Simulation summary

Ga4SbP3As2 (No. 8) by PET-OMAD-S (machine-learned potential) (remark: without LO-TO splitting) → highest zone-center phonon 366 cm⁻¹
GaYSc2N4 (No. 47), fixed Sc2InGaN4 cell by PET-OMat-S (machine-learned potential) (remark: without LO-TO splitting) → highest zone-center phonon 603 cm⁻¹
Al4TeSe2S (No. 156) by PBE+D3(BJ) (remark: without LO-TO splitting) → highest zone-center phonon 460 cm⁻¹
ZrSe2 (No. 225) by GGA-PBE (remark: without LO-TO splitting) → highest zone-center phonon 150 cm⁻¹
rutile GeO2 (No. 136), under uniaxial strain of +1.5% in the [001] direction by GGA-PBEsol (remark: without LO-TO splitting) → highest zone-center phonon 814 cm⁻¹; vs measured: unstrained GeO2 (rutile-type, P42/mnm): highest zone-centre phonon = 873 cm⁻¹ (300 K, micro-Raman spectroscopy)
Ni3Co4Mn (No. 115) by MEAM (force field) (remark: without LO-TO splitting) → highest zone-center phonon 304 cm⁻¹
Al2TlCAs (No. 99) by DFT-LDA (remark: without LO-TO splitting) → highest zone-center phonon 606 cm⁻¹
AlBNP (No. 187), -0.75% equibiaxial strain in (0001) by PET-OMat-S+D3(BJ) (machine-learned potential) (remark: without LO-TO splitting) → highest zone-center phonon 1062 cm⁻¹
AlGaIn4Sb6 (No. 8) by PET-MAD-S 1.6 (machine-learned potential) (remark: without LO-TO splitting) → highest zone-center phonon 296 cm⁻¹
delta-HfN by GGA-PBE (remark: without LO-TO splitting) → highest zone-center phonon 473 cm⁻¹
rosiaite (PbSb2O6), +0.8% equibiaxial strain in (10-10) by r²SCAN (remark: without LO-TO splitting) → highest zone-center phonon 655 cm⁻¹
SrC2 (C2/c), on the lattice of CaC2 by r²SCAN (remark: without LO-TO splitting) → highest zone-center phonon 1965 cm⁻¹; vs measured: unstrained SrC2 (I4/mmm): highest zone-centre phonon = 1847 cm⁻¹ (powder, Raman)